1. hexagonal gadolinium copper oxide GdCuO<sub>2</sub> (P6<sub>3</sub>/mmc): DFT-r2SCAN calculated least direct gap 2.97 eV
2. Ca3BN3 (P4/mmm): DFT-r2SCAN calculated least direct gap 0.90 eV
3. orthorhombic BaSbF<sub>5</sub> (Pbcm): DFT-r2SCAN calculated least direct gap 5.39 eV, calculated band gap with spin-orbit coupling 5.25 eV
4. hexagonal silver cobalt oxide AgCoO<sub>2</sub> (P6<sub>3</sub>/mmc): DFT-r2SCAN calculated least direct gap 1.31 eV
5. rhombohedral copper technetium bromide Cu<sub>2</sub>TcBr<sub>6</sub> (R-3): r2SCAN+rVV10 calculated least direct gap 0.76 eV
6. rhombohedral TaNS (R-3m): r2SCAN+rVV10 calculated least direct gap 1.03 eV, calculated band gap with spin-orbit coupling 0.95 eV
7. rhombohedral strontium ruthenium oxide Sr<sub>4</sub>RuO<sub>6</sub> (R-3c): DFT-r2SCAN calculated least direct gap 0.53 eV
8. monoclinic Y<sub>2</sub>NBr<sub>2</sub>Cl (C2/m): r2SCAN+rVV10 calculated least direct gap 2.78 eV
9. Ag2MgGeS4 (I-4): DFT-r2SCAN calculated least direct gap 1.74 eV
10. Cu2CoF8 (P-1): r2SCAN+U+rVV10 calculated least direct gap 0.31 eV
11. orthorhombic Tb<sub>2</sub>S<sub>2</sub>IBr (Pmm2): r2SCAN+rVV10 (remark: 4f levels left out) calculated least direct gap 2.99 eV, calculated band gap with spin-orbit coupling 2.83 eV, calculated least direct gap with spin-orbit coupling 2.83 eV
12. beta-K2SO4-type Ba<sub>2</sub>SiO<sub>4</sub>: DFT-r2SCAN calculated least direct gap 5.40 eV
13. SrAs2O4 (C2/m): r2SCAN+rVV10 calculated least direct gap 4.12 eV
14. hibonite (CaAl<sub>12</sub>O<sub>19</sub>): DFT-r2SCAN calculated least direct gap 5.42 eV
15. monoclinic radium chloride RaCl<sub>4</sub> (C2/m): r2SCAN+rVV10 calculated least direct gap 2.94 eV, calculated band gap with spin-orbit coupling 2.88 eV
16. β-quartz-type AlPO<sub>4</sub>: DFT-r2SCAN calculated least direct gap 6.24 eV
17. tetragonal CmOAt (P4/nmm): r2SCAN+rVV10 calculated least direct gap 3.08 eV, calculated band gap with spin-orbit coupling 2.20 eV
18. tetragonal silver zinc aluminum telluride AgZn<sub>2</sub>AlTe<sub>4</sub> (I-42m): r2SCAN+rVV10 calculated least direct gap 1.62 eV, calculated band gap with spin-orbit coupling 1.40 eV
19. Y<sub>x</sub>Ho<sub>1−x</sub>N (x = 0.246) (Fm-3m), random solid solution: DFT-HSE06 (remark: 4f levels left out) calculated least direct gap 1.41 eV, calculated gap bowing -0.01 eV
20. triclinic calcium vanadium oxide CaVO<sub>3</sub> (P-1): r2SCAN+U calculated least direct gap 0.28 eV
21. triclinic In<sub>2</sub>O(PO<sub>4</sub>) (P-1): DFT-r2SCAN calculated least direct gap 2.97 eV
22. rhombohedral yttrium zirconium oxide Y<sub>3</sub>ZrO<sub>6</sub> (R-3): DFT-r2SCAN calculated least direct gap 0.77 eV
23. tetragonal Ba<sub>2</sub>MnSbO<sub>6</sub> (I4/mmm): r2SCAN+U calculated least direct gap 1.21 eV, calculated band gap with spin-orbit coupling 0.57 eV
24. tetragonal SrMoO<sub>4</sub>: DFT-r2SCAN calculated least direct gap 4.16 eV
25. trigonal strontium magnesium antimonide SrMg<sub>2</sub>Sb<sub>2</sub> (P-3m1): r2SCAN+rVV10 calculated least direct gap 2.11 eV, calculated band gap with spin-orbit coupling 1.10 eV
26. BiInO3 (Pna21): DFT-r2SCAN calculated least direct gap 3.58 eV, calculated band gap with spin-orbit coupling 3.06 eV
27. oxyapatite (Ca<sub>10</sub>O(PO<sub>4</sub>)<sub>6</sub>): DFT-r2SCAN calculated least direct gap 3.49 eV
28. BaBi2Nb2O9 (I4/mmm): DFT-r2SCAN calculated least direct gap 2.27 eV, calculated band gap with spin-orbit coupling 1.89 eV; vs measured: band gap = 3.2 eV (powder, UV-visible absorption)
29. schmitterite (UTeO<sub>5</sub>) (Pbcm): r2SCAN+rVV10 calculated least direct gap 2.35 eV, calculated band gap with spin-orbit coupling 1.98 eV
30. monoclinic hafnium tin selenide HfSnSe<sub>3</sub> (P2<sub>1</sub>/m): r2SCAN+rVV10 calculated least direct gap 0.37 eV, calculated band gap with spin-orbit coupling 0.15 eV
31. monoclinic NbTeSeI<sub>2</sub> (C2/m): r2SCAN+rVV10 calculated least direct gap 0.98 eV, calculated band gap with spin-orbit coupling 0.68 eV
32. BiScSe3 (P21/m): r2SCAN+rVV10 calculated least direct gap 1.44 eV, calculated band gap with spin-orbit coupling 0.63 eV